First-principles data

According to HSEsol, the (110) surface of ThSiO4 [I41/amd] (7.6 Å film) has an electron affinity of 2.45 eV.
At the PET-OMat-S+D3(BJ) (machine-learned potential) level, rhombohedral CdSnPSb [#160] shows a volume of 29.8 Å³ per atom.
According to hybrid DFT (HSE06), the orthorhombic calcium magnesium silicide (010) surface [#62] (film thickness 8.8 Å) has a theoretical band gap of 0.69 eV. Experimentally, bulk CaMgSi (Pnma) has a band gap of 0.26 eV (photoemission).
At the DFT (r2SCAN) level, a B dopant on a C site in cubic Mn₃AlC [#221] (x_B = 12.5%) shows a density of states within about 0.4 eV of the Fermi level of 0.704 states/eV per atom, a spin polarisation near the Fermi level of -35.39 %, a net spin moment of the cell of 51.77 μB and a largest spin moment on one atom of 2.377 μB.
According to DFT (r2SCAN), monoclinic In₃As₂Sb [#8] (remark: doubtful: it includes the strain energy of another functional's geometry) has an energy of formation of -0.31 eV per atom.
According to PET-OMat-S (machine-learned potential), γ-CsPbI3 [Pnma] has an energy of formation of -1.18 eV per atom. In the lab, it shows a formation enthalpy of -538.9 kJ/mol (solution calorimetry in DMSO).
According to DFT (PBEsol), P substituting for O (site 1 of 5) in HfWO5 [Pmc21] (5% P) has a net spin moment of the cell of 1.004 μB and a largest spin moment on one atom of 0.382 μB.
According to DFT (PBEsol), NaLiBa6N2 [P-6m2] has a theoretical band gap of 0.00 eV.
At the PET-OMAD-S+D3(BJ) (machine-learned potential) level, the tetragonal ScAlN₂ (110) surface [#123] (film thickness 10.7 Å) shows a surface energy of 1.78 J/m².
At the DFT (PBEsol) level, the B1 cerium monosulfide (110) surface (film thickness 7.9 Å) (remark: doubtful) shows a density of states within about 0.2 eV of the Fermi level of 3.378 states/eV per atom.
At the AM05 level, a neutral missing Zn atom in trigonal MgCdZnO₃ [#156] (24 atoms per supercell, pure elements as reference) (remark: doubtful: it includes the strain energy of another functional's geometry) shows a defect formation energy of 5.61 eV.
According to hybrid DFT (HSE06), a (010) slab of SnSiO₄ (t_film ≈ 9 Å, surface ∥ parent {100}_tet, S replacing the outermost O) has a theoretical smallest direct gap of 2.291 eV.
According to PET-OMat-S (machine-learned potential), the tetragonal YVAl₆ (100) surface [#107] (film thickness 4.0 Å) has a surface energy of 1.27 J/m².
According to revPBE, cubic MgNiH₃ [#221] has a density of states within about 0.4 eV of the Fermi level of 0.129 states/eV per atom.
At the DFT (PBE) level, a sheet of TaSe2 (remark: doubtful) shows a density of states within about 0.4 eV of the Fermi level of 0.476 states/eV per atom.
According to DFT (LDA), 1T-CrTe2 [P-3m1] has a density of states within about 0.2 eV of the Fermi level of 0.545 states/eV per atom, a mean Fermi velocity of 4.745 10⁵ m/s, a spin polarisation near the Fermi level of 55.78 % and a largest spin moment on one atom of 2.530 μB.
At the DFT (PBEsol) level, the (101) surface of ThCr2Si2-type SrCo2P2 [I4/mmm] (3.5 Å film) shows a mean distance to the nearest neighbour of 2.315 Å, a distance between the film's outermost nuclei of 2.408 Å and a shortest distance between two atoms of 2.127 Å.
According to DFT (PBE), the WC-type molybdenum mononitride (112̄0) surface [#187] (film thickness 4.3 Å) has a mean distance to the nearest neighbour of 2.089 Å, a distance between the film's outermost nuclei of 2.717 Å and a shortest distance between two atoms of 2.060 Å.
According to PBE+D3(BJ), an atomically thin sheet of orthorhombic WMoSe₄ [#51] (1 monolayer) has an ionization potential of 5.18 eV.
According to hybrid DFT (HSE06), Ga substituting for Pb in tetragonal PbTiO3 [P4mm] (12.5% Ga) (remark: doubtful) has a theoretical widest gap near the Fermi level of 1.558 eV.
According to WC, orthorhombic RhPtO₄ [#65] has a theoretical band gap of 0.00 eV.
According to DFT (PBE), the (11-20) surface of ZrTiC2 [R-3m] (9.6 Å film) has a mean distance to the nearest neighbour of 2.126 Å, a distance between the film's outermost nuclei of 7.957 Å and a shortest distance between two atoms of 2.039 Å.
According to RPBE, the (110) surface of FeCu [P4/mmm] (3.5 Å film) has a net moment of 1.44 μB per atom.
At the DFT (PBEsol) level, a neutral missing Fe atom in tetrataenite (NiFe) (32-site supercell) shows a density of states within about 0.4 eV of the Fermi level of 0.859 states/eV per atom, a spin polarisation near the Fermi level of -31.48 %, a net spin moment of the cell of 48.44 μB and a largest spin moment on one atom of 2.705 μB.